First-principles data

1. Ba2SiS2Se2 (P2_1/m): r²SCAN volume 29.1 Å^3/atom
2. AuPt2Sn (P4/mmm): HSE volume 16.9 Å^3/atom
3. InAl3SbAs3 (P3m1): r²SCAN volume 25.8 Å^3/atom
4. Ba2MgSeO6 (Fm-3m): HSE volume 12.5 Å^3/atom
5. Ga3AlP2Sb2 (R3m): r²SCAN volume 24.6 Å^3/atom
6. α-B, under uniaxial strain of +1.5% in the [11-20] direction: rMS-RPBEl volume 7.4 Å^3/atom [observed: unstrained B (R-3m): volume 7.32 Å³/atom (diffraction)]
7. Si2GeAl (Cm): GGA-PBEsol volume 16.6 Å^3/atom
8. ordered Ba0.8Sr0.2Te (R-3m), under uniaxial strain of +2.4% in the [0001] direction: r²SCAN volume 43.1 Å^3/atom
9. AgAl3As2Se2 (P-4m2): N12-SX volume 23.7 Å^3/atom
10. Sc2TiGeO7 (Cm): PET-OMAD-S (machine-learned potential) volume 12.7 Å^3/atom
11. AlGa4N3O3 (Pmm2): r²SCAN volume 12.1 Å^3/atom
12. C49-TiSi2, (100) in-plane biaxial strain of -1%: OFR2 volume 13.9 Å^3/atom [observed: unstrained TiSi2 (Fddd): volume 14.14 Å³/atom (diffraction)]
13. Al3BN2P2 (P-4m2), (001) in-plane biaxial strain of +0.8%: LDA volume 12.6 Å^3/atom
14. MgZnAl (Cmcm): r²SCAN volume 17.8 Å^3/atom
15. Al3NO3 (R-3m): r²SCAN volume 9.1 Å^3/atom
16. tetragonal AgGaS2: GGA-PBEsol volume 21.0 Å^3/atom [observed: volume 21.30 Å³/atom (diffraction)]
17. LuMoO4F (P-1): GGA-PBEsol volume 15.7 Å^3/atom
18. In4As2NP (Cm): PET-MAD-S 1.6 (machine-learned potential) volume 24.1 Å^3/atom
19. MgHgTe2 (I-42d), at 1 GPa: r2SCAN+SOC volume 33.6 Å^3/atom
20. CdHgSSe (R3m): Stillinger-Weber (force field) volume 26.4 Å^3/atom
21. BrCl (Cmcm), (100) in-plane biaxial strain of -1%: r2SCAN+D3(BJ) (remark: doubtful: it relaxed to a cell whose proportions differ from the given one's by over 8%) volume 28.6 Å^3/atom
22. Na2TaBiO6 (R3), (0001) in-plane biaxial strain of +0.8%: PET-OMat-S (machine-learned potential) volume 13.0 Å^3/atom
23. ordered AlP0.4As0.6 (C2): vdW-DF-C09 volume 22.4 Å^3/atom
24. MgGa2Te4 (P-42m): PET-OMat-S (machine-learned potential) volume 33.3 Å^3/atom